Simulation summary

Q: What does HSE06@PBE give for orthorhombic GeS (+2% uniaxial deformation along [010])?
A: The calculated E_g (direct) is 1.857 eV.
Experiment gives unstrained GeS (Pnma) a smallest direct gap of 1.59 eV (single crystal, 295 K, photoreflectance).

Q: What does HSE03 give for GaAl2B3N6 (space group P3m1) (+1.5% shear strain between [11-20] and [1-100])?
A: The calculated E_g (direct) is 4.854 eV.

Q: What does GW (G0W0@PBE) give for hexagonal Be2YN2Cl (space group P-6m2, no. 187) (ε_biax = +1.6% in the (0001) plane)?
A: The calculated E_g (direct) is 3.225 eV.

Q: What does PBE0@PBE give for monoclinic Rb2GeS3 (space group C2/m, no. 12) (ε_biax = -0.5% in the (100) plane)?
A: The calculated E_g (direct) is 4.113 eV.

Q: What does HSE06@PBE give for monoclinic NbCl4 (space group C2/m, no. 12) (under 0.5 GPa pressure)?
A: The calculated E_g (direct) is 1.935 eV.

Task: estimate the HSE06@PBE result for monoclinic Cd5ZnSSe5 (space group Cm, no. 8) (-1.2% uniaxial deformation along [010]).
Answer: calculated E_g (direct) 1.420 eV

Q: What does DFT-HSE06 give for Ge-I?
A: The calculated E_g (direct) is 0.370 eV.

Q: What does PBE0 give for tetragonal Sr3HfTi2O9 (space group P4/mmm, no. 123)?
A: The calculated E_g (direct) is 4.320 eV.

Task: estimate the DFT-HSE06 result for 2H-SiC (initial structure: wurtzite).
Answer: calculated E_g (direct) 5.074 eV
In the lab, SiC (cubic, F-43m) shows a smallest direct gap of 6.0 eV (300 K).

Task: estimate the r2SCAN0 result for cubic HfOS (space group P2_13, no. 198).
Answer: calculated E_g (direct) 5.777 eV

Task: estimate the DFT (LDA) result for rhombohedral ordered Ga0.5Al0.5As (space group R3m, no. 160) (lattice parameters set to GaAlP2 values) (remark: doubtful: the gap is so narrow that the bands may be crossed or inverted).
Answer: calculated E_g (direct) 0.767 eV

Task: estimate the DFT (LDA) result for trigonal Li2ZrN2 (space group P-3m1, no. 164) (-1.5% uniaxial deformation along [11-20]).
Answer: calculated E_g (direct) 2.216 eV

Task: estimate the HSE06@PBE result for monoclinic ordered InSe0.5S0.5 (space group Pm, no. 6).
Answer: calculated E_g (direct) 1.147 eV

Q: What does HSE06@PBE give for monoclinic ordered Sn0.75Ge0.25Se (space group Pm, no. 6) (ε_biax = -0.5% in the (001) plane)?
A: The calculated E_g (direct) is 1.374 eV.

Q: What does GW (G0W0@LDA) give for wurtzite MgTe (space group P6_3mc, no. 186) (Cmc21 symmetry before relaxation)?
A: The calculated E_g (direct) is 3.580 eV.
As measured, MgTe (P63mc) has a band gap of 3.49 eV (β, wurtzite, direct).

Task: estimate the DFT-PBEsol result for a sheet of GeBi2STe3 (remark: doubtful: the gap is so narrow that the bands may be crossed or inverted).
Answer: calculated E_g (direct) 0.437 eV